Computed values

With DFT (r2SCAN), we obtain for Li2WO4 [I-42d] a calculated band gap of 5.44 eV. When Li2WO4 (R-3) is measured, the optical gap is 3.5 eV (indirect-transition Tauc fit, Kubelka-Munk Tauc plot). Calculations on Sr2ThAs2Se [#164] with hybrid DFT (HSE06) yield a calculated band gap of 1.20 eV. With DD-RSH-CAM with spin-orbit coupling, we obtain for zinc silicon phosphide [#115] a calculated band gap of 1.46 eV. In the lab, ZnSiP2 (chalcopyrite, I-42d) shows a band gap of 2.1 eV (earlier experiments on single crystals). With hybrid DFT (HSE06), we obtain for GaAsO3 [#15] a calculated band gap of 5.07 eV. With r2SCAN+D4, we obtain for GeSe [P-3m1] a calculated band gap of 0.41 eV. Measurements on GeSe (Pnma) find a band gap of 1.08 eV (powder, optical reflectance). With hybrid DFT (HSE06), we obtain for Li4CaLa2Al2N6 [#12] a calculated band gap of 3.02 eV. With DFT-PBEsol, we obtain for Cs2ZnTe2 [#132] a calculated band gap of 1.96 eV. With hybrid DFT (HSE06), we obtain for PbSn3O8 [#15] a calculated band gap of 2.22 eV.